Simulation summary

When NbAl<sub>3</sub> (P4/mmm) is calculated with HSE06, the volume per atom is 16.6 Å3/atom.

We ran AM05+SOC on Fe<sub>2</sub>BC (Amm2) and found that its electronic density of states near the Fermi level (within about 0.2 eV) is 0.863 states/eV per atom, its highest spin moment of any atom is 1.967 μB and its maximum absolute local orbital moment is 0.027 μB.

We ran B3LYP on Ba<sub>2</sub>In<sub>2</sub>O<sub>5</sub> (Ima2) and found that its computed E<sub>gap</sub> is 2.54 eV. Experiment gives it an optical gap of 2.94 eV (at an unstated temperature, by diffuse reflectance spectroscopy, on a polycrystal).

When LiInGeF<sub>6</sub> (P312) is calculated with PBEsol, the elastic constant C<sub>13</sub> is 20.44 GPa, the elastic constant C<sub>33</sub> is 45.90 GPa, the elastic constant C<sub>44</sub> is 10.45 GPa, the VRH Poisson's ratio is 0.333, the isotropic aggregate V<sub>P</sub> is 3.489 km/s and the polycrystalline shear wave velocity is 1.746 km/s.

When MgSn (P-6m2) is calculated with PET-OMAD-S (machine-learned potential), the volume per atom is 23.5 Å3/atom.

We ran EAM (force field) on PtAg<sub>3</sub> (Pm-3m) (ε_[001] = +1%, uniaxial) and found that its ΔE vs. the undeformed cell is 0.352 meV per atom and its applied uniaxial stress (σ > 0 for tension) is 0.707 GPa.

When HfMoGe<sub>2</sub> (Imm2) is calculated with HSE03, the volume per atom is 18.1 Å3/atom.

When PbHg<sub>3</sub>ZnTe<sub>5</sub> (R3m) (at the lattice parameters of CdHg<sub>3</sub>ZnTe<sub>5</sub>) is calculated with SOGGA11, the computed smallest direct gap is 0.847 eV.

We ran r2SCAN-L on YLiAu<sub>4</sub> (R3m) (at the lattice parameters of YPdAu<sub>4</sub>) and found that its electronic density of states near the Fermi level (within about 0.2 eV) is 0.450 states/eV per atom.

We ran HSE06 on GeSiC<sub>2</sub> (R3m) (+2.4% shear deformation between [1-100] and [0001]) and found that its computed smallest direct gap is 2.646 eV.

When LiYSeTe (R3m) is calculated with LDA, the volume per atom is 24.2 Å3/atom.

We ran r2SCAN on SrMg<sub>2</sub>Zn<sub>2</sub> (C2/m) and found that its heat of formation is -0.15 eV per atom.

When BeCd3SeTe3 (P3m1) is calculated with r2SCAN, the volume per atom is 30.4 Å3/atom.

We ran PBEsol on HgScAu<sub>2</sub>Si<sub>2</sub> (P-6m2) and found that its electronic density of states near the Fermi level (within about 0.2 eV) is 0.312 states/eV per atom, its modulus of rigidity (Hill average) is 41.03 GPa, its Young's modulus (Voigt–Reuss–Hill average) is 109.4 GPa, its elastic constant C<sub>11</sub> is 193.7 GPa, its elastic constant C<sub>12</sub> is 96.10 GPa and its elastic constant C<sub>13</sub> is 76.19 GPa.

When CsRb<sub>2</sub>ReO<sub>4</sub> (I-4) is calculated with HSE06, the bulk modulus B is 28 GPa.

When TaAuPtNi (I-4m2) (at the lattice parameters of TaIrPtNi) is calculated with LDA, the electronic density of states near the Fermi level (within about 0.2 eV) is 0.887 states/eV per atom, the mean Fermi velocity ⟨v<sub>F</sub>⟩ is 2.191 10⁵ m/s and the highest spin moment of any atom is 0.000 μB.

When Hf<sub>5</sub>Cd (P4/mmm) (ε_[100] = -1%, uniaxial) is calculated with SevenNet-l3i5 (machine-learned potential) (remark: without LO-TO splitting), the highest optical phonon frequency at Γ is 129 cm-1.

When Lu<sub>2</sub>Al<sub>2</sub>GaN<sub>5</sub> (R-3m) (ε_[1-100] = -2.4%, uniaxial) is calculated with PET-OMAD-S (machine-learned potential), the ΔE vs. the undeformed cell is 7.898 meV per atom and the applied uniaxial stress (σ > 0 for tension) is -10.18 GPa.

We ran MACE-MPA-0 (machine-learned potential) on Si<sub>4</sub>GePt<sub>3</sub> (R3) and found that its softest optical mode frequency at q = 0 (negative if unstable) is 33.44 cm-1.

When TiSnTaS6 (P3m1) is calculated with BEEF-vdW (remark: doubtful: it relaxed to a cell whose proportions differ from the given one's by over 8%), the heat of formation is -0.92 eV per atom.

When CaAgGa<sub>2</sub>Si (Imm2) (at the lattice parameters of CaCuGa<sub>2</sub>Si) is calculated with PBEsol, the electronic density of states near the Fermi level (within about 0.2 eV) is 0.188 states/eV per atom, the isotropically averaged Drude plasma energy is 4.770 eV and the direction-averaged resistivity scaling figure of merit (ρ<sub>0λ</sub>) is 20.25 10⁻¹⁶ Ω m².

When CuCN2 (Cmcm) (on the lattice of NiCN2) is calculated with HSE06 (remark: doubtful: the cells may be in different spin or electronic states, so their differences needn't come from the stated change), the computed E<sub>gap</sub> is 0.00 eV.

When FePTe (P21/c) is calculated with HSE06, the softest optical mode frequency at q = 0 (negative if unstable) is 119.0 cm-1.

We ran DD-PBE0 on SrPdO<sub>3</sub> (P6<sub>3</sub>22) and found that its computed smallest direct gap is 3.921 eV.

We ran HSE06 on LaCo<sub>2</sub>Al (R-3m) (at the lattice parameters of LaPd<sub>2</sub>Al) and found that its electronic density of states near the Fermi level (within about 0.2 eV) is 0.465 states/eV per atom, its spin polarization ratio near the Fermi energy is -22.77 % and its highest spin moment of any atom is 2.019 μB.

We ran TPSSh on tetragonal BaMoO<sub>4</sub> (-0.75% biaxial strain parallel to (001)) and found that its computed E<sub>gap</sub> is 5.13 eV. Experiment gives unstrained BaMoO4 (I41/a) a band gap of 4.43 eV (Urbach fit of absorption edge).

We ran optB86b-vdW on NiAg2Cu3 (P2/m) and found that its computed E<sub>gap</sub> is 0.00 eV.

We ran PBEsol on RhIn<sub>2</sub> (Fm-3m) and found that its volume per atom is 20.7 Å3/atom.

We ran r2SCAN on In<sub>2</sub>AlGaNSb<sub>3</sub> (Pmm2) (remark: doubtful: the cell and its end members may not have kept one structure) and found that its mixing energy relative to In<sub>2</sub>Al<sub>2</sub>NSb<sub>3</sub> and In<sub>2</sub>Ga<sub>2</sub>NSb<sub>3</sub> in the Pmm2 structure is 37.30 meV per atom.

When Ba<sub>2</sub>La<sub>2</sub>O<sub>5</sub> (C2/m) is calculated with PBEsol, the hole conductivity effective mass (directional harmonic mean) is 1.214 m_0, the modulus of rigidity (Hill average) is 33.19 GPa, the Young's modulus (Voigt–Reuss–Hill average) is 89.12 GPa, the VRH Poisson's ratio is 0.343 and the isotropic aggregate V<sub>P</sub> is 4.766 km/s.

We ran r2SCAN on AgSbO<sub>2</sub> (Pnma) and found that its heat of formation is -0.88 eV per atom.

When InAlP<sub>2</sub> (R3m) (+3% biaxial strain parallel to (11-20)) is calculated with GW (G0W0 from HSE06), the computed smallest direct gap is 1.906 eV. As measured, Al0.5In0.5P (alloy, F-43m) has a smallest direct gap of 2.69 eV (film, 5 K).